Calculated properties

PBEsol+U predicts that FeGa2BiO6 (R3) (at the lattice parameters of BiIn2FeO6) has a magnetic moment of 0.50 μB per atom.

DFT-r2SCAN predicts that GaMnAu4 (Cmmm) has a magnetic moment of 0.70 μB per atom.

r2SCANh gives TbNaCs2Cl6 (Fm-3m) a magnetic moment of 0.60 μB per atom.

DFT (LDA) gives Au3Ni5 (I-4m2) a magnetic moment of 0.27 μB per atom.

DFT-HSE06 predicts that CoIr3 (I4/mmm) has a magnetic moment of 0.68 μB per atom.

MS1 gives InNiPd2 (P4/mmm) a magnetic moment of 0.21 μB per atom.

DFT-r2SCAN gives Rh2CrS4 (Fd-3m) a magnetic moment of 0.00 μB per atom.

vdW-DF-cx gives CoCdF5 (Immm) ([010]–[001] shear strain: +2.4%) a magnetic moment of 0.50 μB per atom.

In the lab, unstrained Ba3NiNb2O9 (P-3m1) shows a saturation moment per atom of 0.1467 μB (polycrystal, in a saturating field, 1.4 K, high-field DC magnetization). DFT-PBEsol gives Ba3NiNb2O9 (P-3m1) (-2.25% uniaxial strain along [11-20], other dimensions held) a magnetic moment of 0.13 μB per atom.

DFT-r2SCAN predicts that VAgLiF6 (P312) (at the lattice parameters of NaLiVF6) has a magnetic moment of 0.11 μB per atom.

r2SCAN+rVV10 predicts that cesium tetrabromomanganate (I4/mmm) (at the lattice parameters of Cs2MnCl4) has a magnetic moment of 0.71 μB per atom.

Measurements on unstrained VPt3 (I4/mmm) find a saturation moment per atom of 0.025 μB (4.2 K, high-field magnetization to 150 kOe). TM gives D022 VPt3 (I4/mmm) (-3% uniaxial strain along [001], other dimensions held) a magnetic moment of 0.13 μB per atom.

DFT (LDA) gives NpAlGa (P6/mmm) (P6/mmm order with 40% unlike pairs) a magnetic moment of 1.07 μB per atom.

r2SCAN0 predicts that FeS6F2 (P-1) (antiferromagnetic order between adjacent (001) planes) has a magnetic moment of 0.00 μB per atom.

DFT-HSE06 gives AuCeOS (Cmme) ([010]–[001] shear strain: +3.6%) a magnetic moment of 0.25 μB per atom.

DFT-PBEsol gives Fe5Co2Pd (I-4m2) a magnetic moment of 2.10 μB per atom.

DFT-HSE06 predicts that Ni3Co2Ru2 (Cmmm) (at the lattice parameters of Fe2Co2Ni3) has a magnetic moment of 1.30 μB per atom.

DFT-PBEsol gives FePt2Ga (I4/mmm) (-2% uniaxial strain along [001]) a magnetic moment of 0.82 μB per atom.

DFT-PBEsol gives CaFeOSe (P21) a magnetic moment of 0.00 μB per atom.

DFT (LDA) gives Pt5CrP (P4/mmm) (magnetic ordering: 120° spiral) a magnetic moment of 0.00 μB per atom.

rev-vdW-DF2 predicts that VSn2PtSe8 (P-3m1) has a magnetic moment of 0.10 μB per atom.

When FeSi (phase not stated) is measured, the saturation moment per atom is 0.1 μB (5 K, disordered alloy, per Fe atom, magnetisation measurements). WC predicts that iron monosilicide (F-43m) has a magnetic moment of 0.48 μB per atom.

DFT-HSE06 predicts that H4NiNBr3 (P63) has a magnetic moment of 0.22 μB per atom.

DFT-PBEsol predicts that Pd11Mn (Immm) (remark: not the ground state) has a magnetic moment of 0.42 μB per atom.

DFT-HSE06 predicts that Co2NiPt2 (R3m) has a magnetic moment of 1.27 μB per atom.

DFT-PBEsol predicts that ZnMnS2 (P3m1) (antiferromagnetic order between adjacent (10-10) planes) has a magnetic moment of 0.00 μB per atom.

DFT-PBEsol predicts that cubic Laves phase Ir2U has a magnetic moment of 0.35 μB per atom.

DFT-PBEsol predicts that cobalt metatitanate (Pnma) (at the lattice parameters of MnTiO3) has a magnetic moment of 0.60 μB per atom.

DD-RSH-CAM predicts that CrBiBr6 (C2) has a magnetic moment of 0.38 μB per atom.

DFT-HSE06 gives NiCo5Ru2 (I4/mmm) (remark: doubtful: the cell isn't fully relaxed) a magnetic moment of 1.88 μB per atom.

DFT-HSE06 predicts that CrLi3O8 (I-42m) has a magnetic moment of 0.08 μB per atom.

DFT-HSE06 predicts that Au3V (Pm-3m) (↑↑↓↓) has a magnetic moment of 0.00 μB per atom.